Simulation summary

According to DFT-LDA, a slab cut parallel to the (010) plane of MgCoGa2 (roughly 7 angstroms thick, using the ordered phase's crystallographic axes, outermost gallium atoms replaced by aluminum) has a work function of 4.32 eV.
At the GGA-PBEsol level, a slab cut parallel to the (010) plane of MoPt5 (roughly 12 Å in thickness, outermost Pt sites occupied by Ir) shows a work function of 5.32 eV.
According to r²SCAN, the tetragonal CaLaSe2(001) surface in I41/amd, no. 141 (14.8 Å thick film) (remark: doubtful: the k-mesh, or the interpolation on it, may be too coarse) has a density of states within about 0.2 eV of the Fermi energy of 0.349 states/eV per atom.
According to vdW-DF2, a palladium-on-copper substitution in hexagonal Co4NiCu in P-6, no. 174 (1 out of 6) has a density of states within about 0.4 eV of the Fermi energy of 1.072 states/eV per atom, a spin polarization ratio near the Fermi energy of -65.98 % and a largest on-site spin moment of 1.629 μB.
According to r²SCAN, tetragonal LiCu2AgCl4 in I-4, no. 82 has a formation energy from the elements of -0.93 eV/atom.
At the DFT-LDA level, rhombohedral Tl2MnSnBr6 in R-3, no. 148 (remark: doubtful: it includes the strain energy of another functional's geometry) shows a formation energy from the elements of -0.91 eV/atom.
According to r²SCAN, a rhodium-on-silicon substitution in zinc orthosilicate phase II (1 out of 6) has a substitutional energy of 9.40 eV.
At the r²SCAN level, the tetragonal Ta6VFe(100) surface in I4/mmm, no. 139 (4.5 Å thick film) shows a mean distance to the closest neighbouring atom of 2.538 angstrom, a film thickness (nucleus to nucleus) of 2.362 angstrom and a min. internuclear distance of 2.389 angstrom.
At the AM05 level, the trigonal GaBN2(11-20) surface in P3m1, no. 156 (7.2 Å thick film) shows a calculated bandgap energy of 2.14 eV.
At the GGA-PBEsol level, CsRhSeS in R3m shows a cell volume per atom of 23.0 A^3/atom.
At the r²SCAN level, tetragonal Ca2ScPd3 in P4/mmm, no. 123 shows a cell volume per atom of 20.3 A^3/atom.
At the r²SCAN level, Sc6CuAuAl4 in I4/mmm shows a calculated density of 4.659 g/cm³, a mean distance to the closest neighbouring atom of 2.892 angstrom, a length of lattice vector a of 4.773 angstrom, a unit-cell edge length c of 19.97 angstrom, a mean interatomic distance between copper and its 8 nearest neighbouring atoms of 2.870 angstrom and a mean interatomic distance between gold and its 8 nearest neighbouring atoms of 2.870 angstrom.
According to r²SCAN, a platinum-on-zirconium substitution in monoclinic zirconium(IV) oxide (1 out of 8) has a substitutional energy of 10.48 eV.
At the HSE level, the (111) surface of Ti6In2N in Fm-3m (4.8 Å film) shows a calculated bandgap energy of 0.00 eV.
At the r²SCAN+SOC level, a neutral N vacancy (next to 5 Hf and 1 Nb) in Hf4NbN5 in I4/m (30-atom cell) shows a density of states within about 0.4 eV of the Fermi energy of 0.295 states/eV per atom.
According to DFT-LDA, the tetragonal Hf2Ir(100) surface in I4/mmm, no. 139 (6.5 Å thick film) (remark: doubtful: it includes the strain energy of another functional's geometry) has a surface energy σ of 3.02 J/m².
At the r²SCAN level, orthorhombic NaCuZrTe3 in Pnma, no. 62 shows a length of lattice vector a of 14.65 angstrom, a lattice parameter b of 4.111 angstrom, a unit-cell edge length c of 11.07 angstrom, a calculated density of 5.582 g/cm³, a mean distance to the closest neighbouring atom of 2.807 angstrom and a min. internuclear distance of 2.610 angstrom. Measurements on it find a = 14.34, b = 4.06, c = 10.93 Å (single crystal, 113 K, single-crystal X-ray diffraction, on the paper's own axes).
At the r²SCAN level, rock-salt zinc monosulfide in Fm-3m, no. 225 shows a length of lattice vector a of 5.062 angstrom, a calculated density of 4.989 g/cm³, a mean distance to the closest neighbouring atom of 2.531 angstrom and a mean interatomic distance between zinc and its 6 nearest neighbouring atoms of 2.531 angstrom. When ZnS (phase not stated) is measured, the density is 4.1 g/cm³.
At the HSE level, a germanium-on-gallium substitution in orthorhombic GaBP2 in Pmc21, no. 26 (1 out of 8) shows a substitutional energy of 1.75 eV.
According to WC, monoclinic FrLi2AgS2 in C2/m, no. 12 has a directionally averaged hole effective mass (harmonic mean) of 1.872 mₑ.
At the DFT-LDA level, a neutral vacant selenium site (next to 2 Cr, 1 Ga and 1 Zn) in rhombohedral Zn2Cr3GaSe8 in R-3m, no. 166 (relative to the pure elements, supercell of 28 atoms) (remark: not the ground state; doubtful: it includes the strain energy of another functional's geometry) shows a formation energy E_f of 2.82 eV.
At the r²SCAN level, a neutral Br vacancy (14-fold site) in BaHBr2 in P2/m (32-atom cell) shows a net μ_spin per cell of 1 μB and a largest on-site spin moment of 0.019 μB.
At the GGA-PBEsol level, the β-tricalcium dinitride(10-10) surface (3.5 Å thick film) shows an ionization energy of 2.24 eV.
According to GGA-PBEsol, tetragonal IrIn2 in I4/mcm, no. 140 has a single-crystal elastic constant C33 of 191.7 GPa, a single-crystal elastic constant C44 of 47.55 GPa, a Poisson's ratio (Voigt–Reuss–Hill average) of 0.327, a polycrystalline longitudinal sound velocity of 3.834 km s⁻¹, a polycrystalline shear wave velocity of 1.944 km s⁻¹ and a θD from the mean sound velocity of 240.5 K.